First-principles data

At the WC level, rutile ZnF2 shows an average volume per atom of 12 Å^3/atom. In experiments on it, the volume is 11.55 Å³/atom (diffraction). According to DFT (PBE), the (110) surface of rock-salt HfN (7.9 Å film) has a DOS near E_F (about ±0.2 eV) of 0.586 states/eV per atom.